Calculated properties

At the MACE-MPA-0 (machine-learned potential) level, B2 AlRh (Pm-3m, no. 221) shows a bulk modulus K of 204 GPa. At the HSE06@PBE level, InGaS3 (R32) shows a calculated VBM–CBM gap of 1.32 eV. Measurements on InGaS3 (P61) find a band gap of 2.73 eV (imaging spectroscopic ellipsometry). At the PBE+U level, Gd2Pr3Ni2 (C2/c) shows an enthalpy of formation of -0.18 eV per atom. According to AM05, tetragonal Co2 Ni1 Pt1 (I4/mmm, no. 139) (fixed Co2NiCu cell) has a net magnetization of 1.03 μ_B/atom. According to GGA-PBEsol, tetragonal Ca2 O6 Pb1 Ti1 (P4/mmm, no. 123) has an average volume per atom of 13.0 Å3/atom. According to r²SCAN, orthorhombic ordered W0.5Mo0.5O3 (Amm2, no. 38) (ε = +3% along [010], all other strain components zero) has a calculated smallest valence-to-conduction band gap at the same k-point of 2.038 eV. At the GGA-PBEsol level, monoclinic Al6 Te7 (P21/m, no. 11) shows an average volume per atom of 25.6 Å3/atom. At the GGA-PBE level, orthorhombic Hf2 N4 Nb1 Ti1 (Pmn21, no. 31) ((001) plane strained biaxially by +1%) shows a maximum first-shell bond length around titanium of 2.259 angstrom and an out-of-plane strain normal to (001) of -0.538 %. At the GGA-PBEsol level, monoclinic Co5 Ru1 (C2/m, no. 12) ((100) plane strained biaxially by -3%) shows an a of 13.04 angstrom, a b of 2.418 angstrom, a unit-cell parameter c of 4.194 angstrom, a calculated density of 10.51 g/cc, an average nearest-neighbour interatomic distance of 2.405 angstrom and a shortest bond length from Co to its first coordination sphere of 2.399 angstrom. At the LDA level, skutterudite CeRu4P12 (P = 8 GPa) shows an a of 7.866 angstrom, a calculated density of 6.251 g/cc, an average nearest-neighbour interatomic distance of 2.318 angstrom, a shortest bond length from Ru to its first coordination sphere of 2.291 angstrom, a maximum first-shell bond length around ruthenium of 2.291 angstrom and a volume strain ε_V of -3.834 %. When CeRu4P12 (filled skutterudite, Im-3) at ambient pressure is measured, a = 8.038 Å. According to GGA-PBEsol, YNbO4 (Cmmm) has a calculated smallest valence-to-conduction band gap at the same k-point of 2.452 eV. Experimentally, YNbO4 (C2/c) has an optical gap of 4.4 eV (at an unstated temperature, from Tauc plots of transmittance, on a single crystal). According to PBE+D3(BJ), wurtzite BN has a mean clamped-ion dielectric constant of 4.545. In experiments on BN (zincblende, F-43m), the electronic permittivity is 4.5. According to GGA-PBEsol, orthorhombic Ba2 O6 Ti1 Zr1 (Amm2, no. 38) ((001) plane strained biaxially by +3%) has a calculated VBM–CBM gap of 2.67 eV. Measurements on unstrained Ba2 O6 Ti1 Zr1 (alloy, Pm-3m) find a band gap of 3.3 eV (diffuse reflectance). At the r²SCAN+rVV10 level, a sheet of TiSe2 shows a work function of 5.44 eV. At the PBE+D3(BJ) level, monoclinic Cd1 P2 S6 Zn1 (C2, no. 5) ((001) plane strained biaxially by +2%) shows a strain energy of 6.422 meV/atom and a mean in-plane stress σ_∥ (positive = tensile) of 2.588 GPa. At the GGA-PBEsol level, rhombohedral In1 N4 Sc2 Y1 (R-3m, no. 166) ((10-10) plane strained biaxially by +2%) shows an a of 3.268 angstrom, a unit-cell parameter c of 32.34 angstrom, a calculated density of 5.734 g/cc, an average nearest-neighbour interatomic distance of 2.276 angstrom, a shortest bond length from Y to its first coordination sphere of 2.378 angstrom and a maximum first-shell bond length around yttrium of 2.401 angstrom.